Calculated properties

half-Heusler TiIrAs (space group F-43m), -0.5% biaxial strain in the (001) plane by PBEsol on HSE06 bands with spin–orbit coupling => hole mobility μh at 300 K (averaged over directions) 166.6 cm2/V·s, average hole drift mobility in the plane of strain at 300 K 168.7 cm2/V·s, p-type carrier mobility at 300 K, perpendicular to the plane of applied strain 162.4 cm2/V·s
TaTiNb4Si4 (space group P4/m), +0.5% biaxial strain in the (001) plane by rev-vdW-DF2 => mean density of states in a window of roughly ±0.2 eV centred on EF 0.557 states/eV per atom
InAl4N2As3 (space group I-4m2) by PET-OMAD-S (machine-learned potential) => bulk modulus B0 95 GPa
Ta5Mo (space group P4/mmm) by MACE-MPA-0 (machine-learned potential) => formation energy -0.07 eV atom⁻¹
hexagonal perovskite Ba5Ta4O15, +3% biaxial strain in the (0001) plane, other dimensions held by SOGGA11 => computed minimum direct band gap 3.336 eV
Mg3GeO (space group Pm-3m) by SevenNet-0 (machine-learned potential) (remark: without LO-TO splitting) => top zone-centre optical mode 388 cm^-1
CdHg2Se3 (space group P3m1) by DFT-HSE06 => computed minimum direct band gap 0.274 eV
CaIn4BiSb (space group Cm) by DFT-HSE06 (remark: doubtful: it relaxed to a cell whose proportions differ from the given one's by over 8%) => mean density of states in a window of roughly ±0.4 eV centred on EF 0.425 states/eV per atom, ω_max(Γ) of the simulation cell 179.9 cm^-1, formation energy referenced to the C2/m phases of CaIn4Bi2 and CaIn4Sb2 2.411 meV atom⁻¹
Ti2PtCuAl2 (space group P-6m2) by DFT-PBEsol => formation energy -0.61 eV atom⁻¹
Cd2Sn2ZnSe5 (space group R3m) by revTPSS (remark: doubtful: it includes the strain energy of another functional's geometry) => formation energy -0.40 eV atom⁻¹
Ir5RhSi4 (space group C2/m) by DFT-r2SCAN (remark: without LO-TO splitting) => top zone-centre optical mode 466 cm^-1
Sr2PdGa3 (space group P-6m2) by DFT-PBEsol => bulk modulus B0 50 GPa
monoclinic GaTe, +1.5% uniaxial strain along [010] by HSEsol => computed band gap Eg 1.46 eV; vs experimental value: unstrained GaTe (layered, C2/m): band gap = 1.8 eV (0 K)
Y2MnFe3Al4C2 (space group Fmmm) by r²SCAN+rVV10 => mean density of states in a window of roughly ±0.4 eV centred on EF 0.550 states/eV per atom
Heusler Co2MnGa (space group Fm-3m), +1.5% uniaxial strain along [111] by DFT-PBEsol (remark: without LO-TO splitting) => top zone-centre optical mode 271 cm^-1; vs experimental value: Co2MnGa (Fm-3m): highest zone-centre phonon = 260 cm⁻¹ (film, room-temperature infrared reflectance and transmittance)
In3GaTe2SeS (space group Cm) by PET-OMat-S+D3(BJ) (machine-learned potential) => bulk modulus B0 24 GPa
Cd3In (space group Pm-3m) by DFT (LDA) => mean density of states in a window of roughly ±0.2 eV centred on EF 0.306 states/eV per atom, mean magnitude of the group velocity on the Fermi surface 14.09 10⁵ m/s
AgTlGeBr6 (space group P312) by SevenNet-l3i5 (machine-learned potential) => formation energy -0.63 eV atom⁻¹
La3CuSnSe7 (space group P6_3), -4.5% uniaxial strain along [11-20], other dimensions held by DFT-HSE06 => computed minimum direct band gap 2.192 eV
VMnIrNi (space group Pmmm), +1% uniaxial strain along [100] by DFT-r2SCAN (remark: doubtful; without LO-TO splitting) => top zone-centre optical mode 279 cm^-1
SrN3F (space group P2_1/m) by DFT-PBEsol => formation energy -1.34 eV atom⁻¹
Hf5AlC2 (space group P-6m2) by OFR2 (remark: doubtful: it includes the strain energy of another functional's geometry) => formation energy -0.68 eV atom⁻¹
Cd4SSe2Te (space group I-4) by DFT-r2SCAN => formation energy -0.71 eV atom⁻¹
BeZn2Se3 (space group Imm2) by DSH => computed band gap Eg 3.64 eV